Calculated properties

Boltzmann equation in PET-MAD, on a structure that the potential relaxed and DFT didn't run on TlCo3TeO8 (space group R-3m), temperature: 300 finished: mean lattice thermal conductivity at 300 K by the Boltzmann equation in a learned potential = 16.68 W/(m K), lattice thermal conductivity in its best direction at 300 K by the Boltzmann equation in a learned potential = 24.64 W/(m K), lattice thermal conductivity in its worst direction at 300 K by the Boltzmann equation in a learned potential = 0.77 W/(m K), ratio of the best direction's lattice thermal conductivity to the worst's at 300 K by the Boltzmann equation in a learned potential = 32.13, mean lattice thermal conductivity with one isotope of each element at 300 K by the Boltzmann equation in a learned potential = 17.84 W/(m K), mean width of the phonons, as a share of their frequency, at 300 K by the Boltzmann equation in a learned potential = 1.1 %
DFT-r2SCAN run on Na3Bi3O8 (space group #6) finished: bulk modulus = 68 GPa
r2SCAN+U run on CrVMo2O6 (space group R3) finished: volume = 10.9 Å³/atom
DFT-r2SCAN run on Cs2Hg2I5Br (space group #1) finished: magnetic moment = 0.00 μB/atom
DFT-r2SCAN run on beta-magnesium silver antimonide (space group #129) finished: shear modulus = 18 GPa, Young's modulus = 49 GPa [expt.: MgAgSb (I-4c2): Young's modulus 55 GPa (polycrystal, nanostructure, indentation)]
DFT-r2SCAN run on NaNbO3 (sodium niobate) (space group #167) finished: density = 4.19 g/cm³, energy above competing phases = 15 meV/atom, cohesive energy = 5.93 eV/atom [expt.: NaNbO3 (perovskite type): density 4.556 g/cm³ (X-ray cell volume)]
DFT-r2SCAN run on CePt3 (space group #221) finished: magnetic moment = 0.00 μB/atom
r2SCAN+rVV10 run on TlAuBr4 (space group P21/c) finished: volume = 31.1 Å³/atom
RPBE run on K2ZnF4 (potassium tetrafluorozincate) (space group #227), compare: structure finished: volume in RPBE = 19.78 Å³ per atom, formation energy in RPBE = -2.482 eV per atom [expt.: K2ZnF4 (I4/mmm): volume 15.42 Å³/atom (diffraction)]
r2SCAN+D3 run on Ca4SbI5 (space group Cmmm) finished: density = 4.04 g/cm³
DFT-r2SCAN run on KN(NH2) (space group C2/m) finished: formation energy = -0.33 eV/atom
r2SCAN+U run on LiFeTiO4 (space group #8) (remark: the magnetic order is undecided) finished: magnetic moment = 0.36 μB/atom [expt.: LiFeTiO4 (spinel, Fd-3m): saturation moment per atom 0.02 μB (quenched from 1000 °C)]
DFT-r2SCAN run on LuPtIn2 (space group #63) finished: formation energy = -0.81 eV/atom
r2SCAN+U run on V4O9F2 (space group I4mm) finished: density = 2.63 g/cm³, energy above competing phases = 55 meV/atom
DFT-r2SCAN run on Mn2PtGa (space group P4/mmm) finished: volume = 14.8 Å³/atom
DFT-r2SCAN run on CoMn(CO3)2 (space group #14) finished: formation energy = -1.56 eV/atom
DFT-HSE06 run on LiAlSi2N4 (space group #7) finished: formation energy = -1.30 eV/atom
DFT-r2SCAN run on EuAu2Ge2 (space group #139) finished: shear modulus = 26 GPa, Young's modulus = 70 GPa
DFT-r2SCAN run on Y3Ge2 (space group #127) finished: density = 5.59 g/cm³, energy above competing phases = 80 meV/atom, cohesive energy = 4.91 eV/atom, states at Fermi level = 0.54 per eV per atom
r2SCAN+rVV10 run on Gd2Fe2Br (space group #194) finished: volume = 21.9 Å³/atom
r2SCAN+rVV10 run on CuAs2F7 (space group Cm) finished: computed band gap = 2.21 eV
DFT-r2SCAN run on LiZnPS4 (lithium zinc thiophosphate) (space group #82) finished: formation energy = -0.79 eV/atom
DFT-HSE06 run on AgHgSbSe2S (space group #36) finished: computed band gap = 1.38 eV
r2SCAN+U+rVV10 run on NaMnF4 (space group #121) finished: largest atomic moment = 3.25 μB, magnetisation = 0.00 T, lead of parallel spins over the best other order = -9 meV per magnetic atom [expt.: NaMnF4 (phase not stated): ordered moment 3.52 μB (for Mn, 4 K, neutron powder diffraction)]
DFT-r2SCAN run on Zr2Al3C4 (space group #187) finished: bulk modulus = 194 GPa [expt.: Zr2Al3C4 (P63mc): bulk modulus 195 GPa (ceramic)]
DFT-r2SCAN run on Ca2MnAs2 (space group #36) finished: magnetic moment = 0.00 μB/atom
DFT-r2SCAN run on LiTlO2 (space group #141) finished: volume = 12.0 Å³/atom
r2SCAN+U run on LiFeAs2O7 (space group P21) finished: density = 3.81 g/cm³, energy above competing phases = 7 meV/atom
DFT-PBE run on Ti3Cu (space group #223) finished: bulk modulus = 122 GPa
r2SCAN+rVV10 run on Ba2Mn3Sb2O2 (space group #139) finished: computed band gap = 0.00 eV
DFT-PBE run on SrMn2SiP (space group #123) finished: density = 4.91 g/cm³, energy above competing phases = 114 meV/atom, cohesive energy = 4.04 eV/atom, states at Fermi level = 0.54 per eV per atom
DFT-r2SCAN run on antiperovskite Ca3SnO (space group #221) finished: computed band gap = 0.14 eV